First-principles data

We ran PBE+D3(BJ) on hexagonal WMo2VSe8 in P-6m2, No. 187 (biaxial ε∥ = +1%, (0001) plane) and found that its unit cell dimension a is 3.315 angstrom, its unit cell dimension c is 25.11 angstrom, its ρ is 7.355 g/cm^3, its mean NN distance is 2.523 angstrom, its shortest Mo–neighbor distance in the first coordination shell is 2.533 angstrom and its longest Mo–X distance (X = first-shell neighbor) is 2.533 angstrom. When trigonal GeBi2Sb2Te7 in P-3m1, No. 164 (biaxial ε∥ = +0.5%, (0001) plane) is calculated with rev-vdW-DF2, the unit cell dimension a is 4.369 angstrom, the unit cell dimension c is 23.64 angstrom, the ρ is 6.916 g/cm^3, the mean NN distance is 3.060 angstrom, the shortest Te–neighbor distance in the first coordination shell is 3.016 angstrom and the longest Te–X distance (X = first-shell neighbor) is 3.270 angstrom. When hexagonal V2GaN in P63/mmc, No. 194 (-2% uniaxial deformation along [0001]) is calculated with PBE, the unit cell dimension a is 2.946 angstrom, the unit cell dimension c is 12.51 angstrom, the ρ is 6.555 g/cm^3, the mean NN distance is 2.171 angstrom, the shortest N–neighbor distance in the first coordination shell is 1.999 angstrom and the longest N–X distance (X = first-shell neighbor) is 1.999 angstrom. Measurements on unstrained V2GaN (Cr2AlC type, P63/mmc) find c = 12.93 Å. When tetragonal strontium zirconate in I4/mcm, No. 140 (-1% uniaxial deformation along [110]) is calculated with PBE, the unit cell dimension a is 5.785 angstrom, the unit cell dimension c is 8.416 angstrom, the ρ is 5.350 g/cm^3, the mean NN distance is 2.204 angstrom, the shortest O–neighbor distance in the first coordination shell is 2.092 angstrom and the longest O–X distance (X = first-shell neighbor) is 2.111 angstrom. Experimentally, unstrained SrZrO3 (tetragonal perovskite, I4/mcm) has a density of 5.3 g/cm³ (1173 K, theoretical density). Experimentally, unstrained SrZrO3 (tetragonal, I4/mcm) has a = 5.85, c = 8.295 Å (high-temperature form, above 900 C). We ran LDA on orthorhombic In2Al2N3P in Pmm2, No. 25 (-1.5% uniaxial deformation along [100]) and found that its unit cell dimension a is 3.339 angstrom, its lattice constant b is 3.504 angstrom, its unit cell dimension c is 9.891 angstrom, its ρ is 5.117 g/cm^3, its mean NN distance is 2.026 angstrom and its shortest N–neighbor distance in the first coordination shell is 1.911 angstrom. We ran PBE on rhombohedral Ge2SiC in R3m, No. 160 and found that its unit cell dimension a is 3.503 angstrom, its unit cell dimension c is 18.43 angstrom, its ρ is 4.713 g/cm^3, its mean NN distance is 2.128 angstrom, its shortest C–neighbor distance in the first coordination shell is 2.041 angstrom and its longest C–X distance (X = first-shell neighbor) is 2.087 angstrom. When orthorhombic Ta2O5 (tantalum pentoxide) in Pmmn, No. 59 is calculated with PBE, the unit cell dimension a is 3.870 angstrom, the lattice constant b is 13.13 angstrom, the unit cell dimension c is 3.905 angstrom, the ρ is 7.398 g/cm^3, the mean NN distance is 1.923 angstrom and the longest Ta–X distance (X = first-shell neighbor) is 2.223 angstrom. In the lab, Ta2O5 (α, tetragonal) shows a density of 8.53 g/cm³ (X-ray). We ran PBE+D3(BJ) on ZrS2 in P-3m1 and found that its unit cell dimension a is 3.634 angstrom, its unit cell dimension c is 5.717 angstrom, its ρ is 3.946 g/cm^3, its mean NN distance is 2.557 angstrom, its shortest Zr–neighbor distance in the first coordination shell is 2.557 angstrom and its longest Zr–X distance (X = first-shell neighbor) is 2.557 angstrom. In the lab, ZrS2 (P-3m1) shows a = 3.68, c = 5.85 Å (CdI2 type) and a density of 3.82 g/cm³ (hexagonal, 298 K). We ran PBEsol on monoclinic La2TaAsO8 in Cm, No. 8 (biaxial ε∥ = -2%, (001) plane) and found that its unit cell dimension a is 13.80 angstrom, its lattice constant b is 3.829 angstrom, its unit cell dimension c is 5.695 angstrom, its ρ is 7.307 g/cm^3, its mean NN distance is 1.963 angstrom and its shortest O–neighbor distance in the first coordination shell is 1.782 angstrom. When tetragonal Bi2O2Se (bismuth oxyselenide) in I4/mmm, No. 139 is calculated with PBEsol, the unit cell dimension a is 3.877 angstrom, the unit cell dimension c is 12.15 angstrom, the ρ is 9.615 g/cm^3 and the mean NN distance is 2.506 angstrom. In the lab, it shows a = 3.89 Å (body-centred tetragonal layered, X-ray diffraction). When orthorhombic ScPb2NbO6 in Amm2, No. 38 (biaxial ε∥ = -1%, (100) plane) is calculated with PBE, the unit cell dimension a is 8.165 angstrom, the lattice constant b is 5.830 angstrom, the unit cell dimension c is 5.963 angstrom, the ρ is 7.583 g/cm^3, the mean NN distance is 2.044 angstrom and the shortest Pb–neighbor distance in the first coordination shell is 2.413 angstrom. We ran PBE on orthorhombic Li3AsO4 (lithium arsenate) in Pmn21, No. 31 (biaxial ε∥ = +0.5%, (001) plane) and found that its unit cell dimension a is 6.367 angstrom, its lattice constant b is 5.473 angstrom, its unit cell dimension c is 5.014 angstrom, its ρ is 3.036 g/cm^3, its mean NN distance is 1.820 angstrom and its shortest Li–neighbor distance in the first coordination shell is 1.960 angstrom. When Li3AsO4 (Pmn21) is measured, a = 6.276 Å (powder X-ray diffraction, on the paper's own axes). When unstrained Li3AsO4 (orthorhombic, Pmn21) is measured, the density is 3.07 g/cm³ (288 K). We ran PBEsol on monoclinic BaGa2As2 in P21/c, No. 14 (biaxial ε∥ = -3%, (010) plane) and found that its unit cell dimension a is 7.226 angstrom, its lattice constant b is 10.13 angstrom, its unit cell dimension c is 7.409 angstrom, its ρ is 5.796 g/cm^3, its mean NN distance is 2.627 angstrom and its shortest As–neighbor distance in the first coordination shell is 2.477 angstrom. In experiments on BaGa2As2 (P21/c), a = 7.495 Å (single crystal, single-crystal X-ray diffraction, on the paper's own axes). In experiments on unstrained BaGa2As2 (phase not stated), the density is 5.53 g/cm³ (200 K, calculated from X-ray cell). When NaCl-type indium monotelluride is calculated with PBEsol, the unit cell dimension a is 6.161 angstrom, the ρ is 6.885 g/cm^3, the mean NN distance is 3.081 angstrom, the shortest In–neighbor distance in the first coordination shell is 3.081 angstrom and the longest In–X distance (X = first-shell neighbor) is 3.081 angstrom. In experiments on it, a = 6.177 Å (298 K). In experiments on InTe (I4/mcm), the density is 6.29 g/cm³ (298 K). When 1T-PtS2 in P-3m1 is calculated with r2SCAN+D3(BJ), the unit cell dimension a is 3.552 angstrom, the unit cell dimension c is 5.079 angstrom, the ρ is 7.756 g/cm^3 and the mean NN distance is 2.387 angstrom. When it is measured, a = 3.543, c = 5.039 Å (Cd(OH)2 type, 293 K, X-ray powder diffraction) and the density is 7.66 g/cm³ (hexagonal, powder). We ran PBE on hexagonal MoN (molybdenum mononitride) in P63/mmc, No. 194 and found that its unit cell dimension a is 2.860 angstrom, its unit cell dimension c is 11.41 angstrom, its ρ is 9.035 g/cm^3 and its mean NN distance is 2.166 angstrom. Experimentally, MoN (hexagonal) has a density of 9.2 g/cm³ (298 K). We ran LDA on cubic SmTe (samarium monotelluride) in Fm-3m, No. 225 and found that its unit cell dimension a is 6.269 angstrom, its ρ is 7.493 g/cm^3, its mean NN distance is 3.135 angstrom and its minimum distance from Sm to any other atom is 3.135 angstrom. Experiment gives it a = 6.594 Å (cubic) and a density of 6.4391 g/cm³ (NaCl type, powder, 300 K, X-ray diffraction). When CaZn2Sb2 in P-3m1 (at 2 GPa) is calculated with r2SCAN, the unit cell dimension a is 4.395 angstrom, the unit cell dimension c is 7.357 angstrom, the ρ is 5.591 g/cm^3, the mean NN distance is 2.767 angstrom, the shortest Sb–neighbor distance in the first coordination shell is 2.668 angstrom and the longest Sb–X distance (X = first-shell neighbor) is 2.755 angstrom. In experiments on CaZn2Sb2 (trigonal CaAl2Si2 type, P-3m1) at ambient pressure, a = 4.434, c = 7.449 Å (173 K, single crystal x-ray diffraction). When Hf3TiO8 in C222 (+2% biaxial strain in the (001) plane) is calculated with PBE, the unit cell dimension a is 5.699 angstrom, the lattice constant b is 10.60 angstrom, the unit cell dimension c is 5.461 angstrom, the ρ is 7.159 g/cm^3, the mean NN distance is 2.021 angstrom and the shortest Ti–neighbor distance in the first coordination shell is 1.977 angstrom. We ran PBEsol on Ru (ruthenium) (biaxial ε∥ = -1%, (0001) plane) and found that its unit cell dimension a is 2.665 angstrom, its unit cell dimension c is 4.268 angstrom, its ρ is 12.79 g/cm^3, its mean NN distance is 2.631 angstrom, its shortest Ru–neighbor distance in the first coordination shell is 2.631 angstrom and its longest Ru–X distance (X = first-shell neighbor) is 2.665 angstrom. Experiment gives unstrained Ru (P63/mmc) a = 2.71 Å (surface lattice constant of (0001)). Experiment gives unstrained Ru (hexagonal, P63/mmc) a density of 12.1 g/cm³ (293 K). When Fe5Co2PtNi2 in P4/mmm (at 6 GPa) is calculated with PBE, the unit cell dimension a is 2.947 angstrom, the unit cell dimension c is 13.44 angstrom, the ρ is 10.09 g/cm^3, the mean NN distance is 2.456 angstrom and the mean Pt-site bond distance (CN = 14) is 2.752 angstrom. When trigonal TaSiC2 in P3m1, No. 156 (biaxial ε∥ = +0.75%, (0001) plane) is calculated with PBE, the unit cell dimension a is 3.246 angstrom, the unit cell dimension c is 10.97 angstrom, the ρ is 7.736 g/cm^3, the mean NN distance is 1.980 angstrom, the shortest Ta–neighbor distance in the first coordination shell is 2.036 angstrom and the longest Ta–X distance (X = first-shell neighbor) is 2.179 angstrom. We ran r2SCAN on Pb2BiNbO6 in Amm2 (-1% biaxial strain in the (010) plane) and found that its unit cell dimension a is 7.956 angstrom, its lattice constant b is 6.461 angstrom, its unit cell dimension c is 6.541 angstrom, its ρ is 8.023 g/cm^3, its mean NN distance is 2.067 angstrom and its shortest Nb–neighbor distance in the first coordination shell is 1.824 angstrom. We ran r2SCAN on rhombohedral TaVMoC2 in R3m, No. 160 (+4.5% uniaxial deformation along [1-100]) and found that its unit cell dimension a is 3.146 angstrom, its unit cell dimension c is 21.05 angstrom, its ρ is 9.956 g/cm^3, its mean NN distance is 2.114 angstrom, its shortest V–neighbor distance in the first coordination shell is 2.135 angstrom and its longest V–X distance (X = first-shell neighbor) is 2.200 angstrom. When monoclinic HfZrS2TeSe in Pm, No. 6 (biaxial ε∥ = -2.4%, (001) plane) is calculated with PBE+D3(BJ), the unit cell dimension a is 6.254 angstrom, the lattice constant b is 3.624 angstrom, the unit cell dimension c is 12.57 angstrom, the ρ is 6.303 g/cm^3, the mean NN distance is 2.598 angstrom and the shortest S–neighbor distance in the first coordination shell is 2.496 angstrom. When cubic Mn6Ni16As7 in Fm-3m, No. 225 is calculated with PBE, the unit cell dimension a is 11.32 angstrom. When Mn6Ni16As7 (Fm-3m) is measured, a = 11.4 Å (diffraction). When Mg2ZnO3 in P-3m1 (-3% uniaxial strain along [0001]) is calculated with PBEsol, the unit cell dimension a is 3.017 angstrom, the unit cell dimension c is 7.089 angstrom, the ρ is 4.813 g/cm^3, the mean NN distance is 2.096 angstrom, the shortest O–neighbor distance in the first coordination shell is 2.087 angstrom and the longest O–X distance (X = first-shell neighbor) is 2.125 angstrom. When trigonal TiMoAlC in P-3m1, No. 164 (under 6 GPa pressure) is calculated with PBEsol, the unit cell dimension a is 2.984 angstrom, the unit cell dimension c is 13.32 angstrom, the ρ is 5.907 g/cm^3, the mean NN distance is 2.242 angstrom, the shortest Ti–neighbor distance in the first coordination shell is 2.070 angstrom and the longest Ti–X distance (X = first-shell neighbor) is 2.070 angstrom. When trigonal CuGaS2 (copper gallium sulfide) in P3m1, No. 156 (biaxial ε∥ = +2%, (0001) plane) is calculated with PBEsol, the unit cell dimension a is 3.825 angstrom, the unit cell dimension c is 6.094 angstrom, the ρ is 4.245 g/cm^3, the longest S–X distance (X = first-shell neighbor) is 2.421 angstrom and the εzz (z normal to the (0001) plane) is -1.186 %. Experiment gives unstrained CuGaS2 (gallite, I-42d) a density of 4.35 g/cm³ (calculated from X-ray cell). We ran r2SCAN+D3(BJ) on tetragonal BaS2 (barium disulfide) in I4/mmm, No. 139 and found that its unit cell dimension a is 4.307 angstrom, its unit cell dimension c is 9.044 angstrom, its ρ is 3.989 g/cm^3, its mean NN distance is 2.474 angstrom and its minimum distance from Ba to any other atom is 3.221 angstrom. When BaS2 (YbS2 type, C2/c) is measured, the density is 3.84 g/cm³ (single crystal, X-ray density, X-ray diffraction). We ran PBE on TaW6 in I4/mmm (+1.5% biaxial strain in the (001) plane) and found that its unit cell dimension a is 3.246 angstrom, its unit cell dimension c is 22.21 angstrom, its ρ is 18.22 g/cm^3, its mean NN distance is 2.776 angstrom, its shortest W–neighbor distance in the first coordination shell is 2.768 angstrom and its longest W–X distance (X = first-shell neighbor) is 2.819 angstrom. When multilayer Ti3C2 MXene is calculated with r2SCAN, the unit cell dimension a is 3.067 angstrom, the unit cell dimension c is 15.13 angstrom, the ρ is 4.516 g/cm^3 and the mean NN distance is 2.091 angstrom.